Calculated properties

Formula  Space group  Case  Method  Result  measured
Nb4C3N  Pm-3m  -  PBEsol  calculated density 8.048 g/cm^3; mean nearest-neighbor separation 2.216 Å; a 4.431 Å; mean distance d_avg of the 6 nearest atoms from the Nb site 2.216 Å  -
ZrGeSiO6  P2  -  r2SCAN0  calculated lowest direct bandgap 7.298 eV  -
AlInPAs  P3m1  +0.5% biaxial strain in the (0001) plane  GW (G0W0@PBE)  calculated lowest direct bandgap 1.914 eV  -
tetragonal TiSrO3  -  -  LDA  a 5.444 Å; c 7.755 Å; calculated density 5.304 g/cm^3; mean nearest-neighbor separation 2.068 Å  a = 5.511, c = 7.796 Å (diffraction); TiSrO3 (perovskite, cubic, Pm-3m): density = 5.116 g/cm³ (298 K, X-ray)
CaF2  Fm-3m  -3% biaxial strain in the (001) plane, other dimensions held  PBE  calculated lowest direct bandgap 7.950 eV  unstrained CaF2 (Fm-3m): smallest direct gap = 12.1 eV (far-UV reflectance)
ordered InP0.5As0.5  P3m1  -  PBEsol  lowest zone-center optical phonon frequency (negative if imaginary) 44.54 cm-1  -
ordered NiGe0.5Si0.5  Pmc2_1  +1.5% uniaxial strain along [100]  MACE-MPA-0 (machine-learned potential)  strain energy 0.533 meV per atom; applied uniaxial stress (σ > 0 for tension) 0.917 GPa  -
PbAlS2F  P4/mmm  -  LDA  average volume per atom 16.7 Å³ per atom  -
orthorhombic CaCl2  Pnnm  -2% biaxial strain in the (100) plane  MS2  calculated lowest direct bandgap 6.131 eV  unstrained CaCl2 (Pnnm): band gap = 10.5 eV (single crystal, XPS and quantum yield)
WTaSe2Te2  P-6m2  +1.6% uniaxial strain along [1-100]  optB86b-vdW  average volume per atom 23.8 Å³ per atom  -
HfCoTlF7  Cmcm  -  PBE+U  net magnetic moment μ 0.30 μB per atom  -
FeCoSi4  R-3m  at 15 GPa  optB88-vdW  calculated electronic band gap 0.00 eV  -